DFT results

- cubic zinc selenide, biaxial ε<sub>∥</sub> = +1.5%, (001) plane: PET-MAD-S 1.6 (machine-learned potential) volume 23.0 Å³ per atom [experimental value: unstrained ZnSe (F-43m): volume 22.76 Å³/atom (diffraction)]
- CuAu-ordered Ga<sub>0.5</sub>Al<sub>0.5</sub>As: GFN1-xTB (tight binding) volume 22.8 Å³ per atom
- sodium niobium sulfide (NaNbS<sub>2</sub>) [No. 194]: PET-OMat-S+D3(BJ) (machine-learned potential) volume 17.4 Å³ per atom [experimental value: volume 17.81 Å³/atom (diffraction)]
- lithium copper antimonide (Li<sub>2</sub>CuSb) [No. 216], [111] axis strained uniaxially by +2%: PET-OMat-S (machine-learned potential) volume 16.1 Å³ per atom
- CsCl-type LaTl [No. 221]: LDA volume 29.1 Å³ per atom [experimental value: volume 30.49 Å³/atom (diffraction)]
- Nb2InC MAX phase [P63/mmc]: r²SCAN volume 15.8 Å³ per atom
- B2 MgAg [No. 221]: optB88-vdW volume 18.3 Å³ per atom [experimental value: volume 17.64 Å³/atom (diffraction)]
- yttrium scandium indium nitride (Y<sub>2</sub>ScInN<sub>4</sub>) [No. 99]: PET-OMAD-S (machine-learned potential) volume 13.2 Å³ per atom
- epsilon-TiH2 [I4/mmm]: LDA volume 6.8 Å³ per atom [experimental value: volume 7.25 Å³/atom (diffraction)]
- zincblende aluminum antimonide: PBEsol+D3(BJ) volume 28.7 Å³ per atom [experimental value: volume 28.86 Å³/atom (diffraction)]
- tetragonal diplatinum silicide, under an applied pressure of 2.5 GPa: PBEsol volume 15.1 Å³ per atom [experimental value: Pt2Si (I4/mmm) at ambient pressure: volume 15.49 Å³/atom (diffraction)]
- VAs [P63/mmc]: SevenNet-0 (machine-learned potential) volume 15.4 Å³ per atom
- rock-salt NbC [Fm-3m]: AM05 volume 11.1 Å³ per atom [experimental value: volume 11.16 Å³/atom (diffraction)]
- mercury aluminum sulfide (HgAl<sub>2</sub>S<sub>4</sub>) [No. 82]: PET-OMAD-S (machine-learned potential) volume 22.1 Å³ per atom [experimental value: volume 22.07 Å³/atom (diffraction)]
- yttrium dicarbide [No. 191]: LDA volume 9.4 Å³ per atom [experimental value: YC2 (I4/mmm): volume 13.95 Å³/atom (diffraction)]
- rocksalt barium telluride [No. 225], biaxial ε<sub>∥</sub> = -2%, (110) plane: PBEsol volume 40.9 Å³ per atom [experimental value: unstrained BaTe (Fm-3m): volume 42.62 Å³/atom (diffraction)]
- rhombohedral Sb [R-3m], +1% biaxial strain in the (10-10) plane: PET-OMAD-S (machine-learned potential) volume 30.2 Å³ per atom [experimental value: unstrained Sb (R-3m): volume 30.20 Å³/atom (diffraction)]
- cubic indium phosphide [No. 216]: PBEsol volume 25.4 Å³ per atom [experimental value: volume 25.27 Å³/atom (diffraction)]
- fluorite-type strontium chloride, under an applied pressure of 4.5 GPa: PET-OMat-S (machine-learned potential) volume 26.2 Å³ per atom [experimental value: SrCl2 (Fm-3m) at ambient pressure: volume 28.30 Å³/atom (diffraction)]
- ε-zirconium dihydride [No. 139], under an applied pressure of 15 GPa: PET-OMAD-S (machine-learned potential) volume 8.1 Å³ per atom [experimental value: ZrH2 (I4/mmm) at ambient pressure: volume 9.25 Å³/atom (diffraction)]
- WC-type niobium nitride, under an applied pressure of 4.5 GPa: PBE volume 10.8 Å³ per atom [experimental value: NbN (P-6m2) at ambient pressure: volume 10.44 Å³/atom (diffraction)]
- fergusonite LaNbO4 [C2/c], at 4 GPa: PBEsol volume 13.2 Å³ per atom [experimental value: LaNbO4 (C2/c) at ambient pressure: volume 13.95 Å³/atom (diffraction)]
- NaCl-type scandium phosphide: LDA volume 17.6 Å³ per atom [experimental value: volume 18.74 Å³/atom (diffraction)]
- tetragonal hafnium dihydride, biaxial ε<sub>∥</sub> = -1.6%, (001) plane: PET-MAD-S 1.6 (machine-learned potential) (remark: doubtful: it relaxed to a cell whose proportions differ from the given one's by over 8%) volume 8.7 Å³ per atom [experimental value: unstrained HfH2 (I4/mmm): volume 8.79 Å³/atom (diffraction)]
- NbAsP [Cm]: PET-OMAD-S (machine-learned potential) volume 16.7 Å³ per atom
- wurtzite zinc sulfide: r²SCAN volume 19.5 Å³ per atom [experimental value: volume 19.81 Å³/atom (diffraction)]
- galena (lead sulfide), under an applied pressure of 1 GPa: PBEsol volume 25.2 Å³ per atom [experimental value: PbS (Fm-3m) at ambient pressure: volume 25.91 Å³/atom (150 K, diffraction)]
- lithium calcium germanate [No. 121]: MACE-MPA-0 (machine-learned potential) volume 11.4 Å³ per atom [experimental value: volume 10.89 Å³/atom (diffraction)]
- AlB2-type magnesium diboride: PBE volume 9.6 Å³ per atom [experimental value: volume 9.68 Å³/atom (diffraction)]
- body-centered cubic niobium, [110] axis strained uniaxially by -3%: EAM (force field) volume 18.0 Å³ per atom [experimental value: unstrained Nb (Im-3m): volume 17.98 Å³/atom (diffraction)]
- bcc molybdenum: MEAM (force field) volume 15.6 Å³ per atom [experimental value: volume 15.58 Å³/atom (diffraction)]
- ordered Si<sub>0.5</sub>Ge<sub>0.5</sub> [No. 44]: WC volume 22.7 Å³ per atom